{"compound": "AlV5", "space_group": "Cmmm", "method": "SevenNet-l3i5 (machine-learned potential)", "formation enthalpy [eV atom⁻¹]": -0.08}
{"compound": "CuAl2Se3I", "space_group": "Cm", "system": "at 8 GPa", "method": "DFT-r2SCAN", "lowest zone-centre optic mode frequency (negative when imaginary) [1/cm]": 37.94, "average high-frequency dielectric constant": 6.257, "isotropically averaged refractive index n(λ → ∞)": 2.501}
{"compound": "Zr3Ga", "space_group": "Pm-3n", "system": "on the lattice of Ti3Ga", "method": "DFT-HSE06", "electronic DOS in a window of about ±0.2 eV centered on the Fermi energy [states/eV per atom]": 0.877}
{"compound": "Pd2Ni3Sn2", "space_group": "R-3m", "method": "DFT-PBEsol", "calculated Eg [eV]": 0.00}
{"compound": "spinel CdIn2O4", "space_group": "Fd-3m", "system": "+1% uniaxial strain parallel to [001]", "method": "DFT-r2SCAN", "V/N [A^3/atom]": 13.9, "observed": "unstrained CdIn2O4 (Fd-3m): volume = 13.75 Å³/atom (diffraction)"}
{"compound": "HfNbSn", "space_group": "I4mm", "method": "DFT-PBEsol", "electronic DOS in a window of about ±0.2 eV centered on the Fermi energy [states/eV per atom]": 0.899, "average electron speed at the Fermi level [10⁵ m/s]": 2.575, "Voigt–Reuss–Hill shear modulus [GPa]": 68.43, "VRH-averaged elastic modulus E [GPa]": 176.9, "single-crystal elastic constant C11 [GPa]": 195.4, "single-crystal elastic constant C12 [GPa]": 132.7}
{"compound": "AgAu2Zn", "space_group": "P4/mmm", "system": "at a pressure of 12 GPa", "method": "HISS", "electronic DOS in a window of about ±0.2 eV centered on the Fermi energy [states/eV per atom]": 0.219, "average electron speed at the Fermi level [10⁵ m/s]": 13.12}
{"compound": "ordered In0.5Ga0.5N", "space_group": "I-42d", "system": "-0.5% (001) biaxial strain", "method": "GFN1-xTB (tight binding)", "elastic strain energy [meV/atom]": 0.266, "mean in-plane stress (negative in compression) [GPa]": -0.609}
{"compound": "delta-Al3Pd2", "system": "at a pressure of 4.5 GPa", "method": "r2SCAN+SOC", "V/N [A^3/atom]": 15.4}
{"compound": "Al2GaInP4", "space_group": "Pmm2", "method": "DFT-PBEsol", "average high-frequency dielectric constant": 9.530, "isotropically averaged refractive index n(λ → ∞)": 3.087}
{"compound": "ordered GaSe0.75S0.25", "space_group": "P63mc", "system": "-1.2% (0001) biaxial strain", "method": "HSE06+D3(BJ)", "lowest zone-centre optic mode frequency (negative when imaginary) [1/cm]": 14.88}
{"compound": "Hf3Nb5Ru4", "space_group": "I4/mmm", "system": "+2% uniaxial strain along [001], other dimensions held", "method": "DFT-HSE06", "calculated Eg [eV]": 0.00}